| compound | space group | case | measured | theory | remark | result |
|---|---|---|---|---|---|---|
| Pd6ZnIn5 | C2/m | (010) surface, 20.5 Å film | - | DFT (PBEsol) | - | work function Φ 4.56 eV |
| UCuSb | P6_3/mmc, No. 194 | Zr on the U site (ZrU), sublattice concentration 1/12 | - | PET-OMat-S (machine-learned potential) | - | ΔE_sub -0.44 eV |
| Y8Ge5Sn | I-4 | neutral Sn-on-Ge antisite (site 1 of 2), 28-atom cell | - | DFT (PBEsol) | - | density of states within about 0.4 eV of the Fermi energy 0.448 states/eV per atom |
| PtPdSi | Pm, No. 6 | - | - | r2SCAN meta-GGA | - | cell parameter a 6.344 Å; lattice parameter b 3.583 Å; lattice constant c 6.416 Å |
| ordered Sr0.5Ca0.5O2(010) surface | C2/m, No. 12 | 4.7 Å thick film | - | vdW-DF3-opt1 | doubtful: it includes the strain energy of another functional's geometry | surface energy σ 0.75 J m⁻² |
| Sc5Fe2Cu | Fmmm, No. 69 | neutral antisite Sc on the Cu sublattice (ScCu), 32-atom simulation cell, with respect to the elemental phases | - | PET-OMat-S (machine-learned potential) | - | defect formation enthalpy ΔHf 1.57 eV |
| Au4Cu | I4/mmm | Pd substituting for Au (next to 8 Au and 4 Cu), 1 in 20 | - | r²SCAN+SOC | doubtful: it includes the strain energy of another functional's geometry | ΔE_sub -0.40 eV |
| gamma-tellurium(IV) oxide | - | - | volume 15.23 Å³/atom (diffraction) | HSE06 hybrid DFT | - | V/N 16.4 Å³/atom |
| Y5AgIn4(110) surface | P4/mmm, No. 123 | 10.0 Å thick film | - | DFT (PBEsol) | - | density of states within about 0.2 eV of the Fermi energy 0.803 states/eV per atom |
| Cu2HgGeSSe3(010) surface | Cm, No. 8 | 8.0 Å thick film | - | HSE06 hybrid DFT | - | conduction band minimum below the vacuum level 4.33 eV |
| NbIr2(001) surface | I4_1/amd, No. 141 | 6.0 Å thick film | - | PBEsol+DMFT | - | largest lasting magnetic moment of any d shell in the paramagnetic regime 0.119 μ_B; maximum short-time (τ = 0) d-shell moment 1.715 μ_B; effective mass enhancement 1.039 |
| K4W2OCl10 | Fmmm, No. 69 | S on the Cl site (SCl) (3-fold site), sublattice concentration 1/20 | - | DFT (PBEsol) | doubtful: it relaxed to a cell whose proportions differ from the given one's by over 8% | density of states within about 0.4 eV of the Fermi energy 0.543 states/eV per atom |